First-principles data

According to WC, CaZn2P2 (calcium zinc phosphide) [P-3m1] ((10-10) plane strained biaxially by -1.5%) has a theoretical smallest direct gap of 0.917 eV.
At the mBJ level, Cd5S4Se [R3m] (at 6 GPa) shows a theoretical smallest direct gap of 2.222 eV.
When ZrO2 (monoclinic, P21/c) is measured, the smallest direct gap is 5.3 eV (electron energy loss spectroscopy). According to GGA-PBEsol, cubic zirconium oxide [Fm-3m] has a theoretical smallest direct gap of 3.649 eV.
In experiments on AlP (zincblende, F-43m), the smallest direct gap is 3.62 eV (300 K, excitonic gap, photoluminescence). According to PW91, wurtzite aluminium phosphide has a theoretical smallest direct gap of 2.391 eV.
According to revTPSS, La2YLuO6 (lanthanum yttrium lutetium oxide) [P3m1] (at 3 GPa) has a theoretical smallest direct gap of 3.654 eV.
In experiments on SiC (3C, F-43m), the smallest direct gap is 6.0 eV (298 K). At the DFT-LDA level, 6H-SiC [P63mc] (started as P63mc (form 1)) shows a theoretical smallest direct gap of 3.097 eV.
As measured, unstrained Ta2O5 (Amm2) has a band gap of 4.0 eV (powder, diffuse reflectance). At the DFT-LDA level, Ta2O5 [Cmmm] (+3% shear strain between [010] and [100]) shows a theoretical smallest direct gap of 2.806 eV.
According to LAK, InGaSc2N4 (indium gallium scandium nitride) [R3m] ((0001) plane strained biaxially by -1.5%) has a theoretical smallest direct gap of 1.893 eV.